Computed values

VTaNb in P3m1 by PET-OMat-S (machine-learned potential) → average volume per atom 16.8 Å3/atom
BiCa₂Sb₂ in Immm, -2.4% biaxial strain in the (100) plane by rev-vdW-DF2 → average volume per atom 30.3 Å3/atom
Al₅P₂As₂Bi in R3m by DFT (PBEsol) → average volume per atom 23.3 Å3/atom
LiSrAs in P-6m2 by r2SCAN+SOC → average volume per atom 24.1 Å3/atom [expt.: LiSrAs (Pnma): volume = 23.13 Å³/atom (295 K, diffraction)]